Simulation summary

At the AFQMC on the volume (with the RPA's size correction and r2SCAN+rVV10's curve) level, cubic Cl3CsSn shows an equilibrium volume V0 from auxiliary-field QMC of 33.88 Å³/atom and a bulk modulus from auxiliary-field quantum Monte Carlo of 28 GPa. In the lab, it shows a volume of 33.35 Å³/atom (diffraction).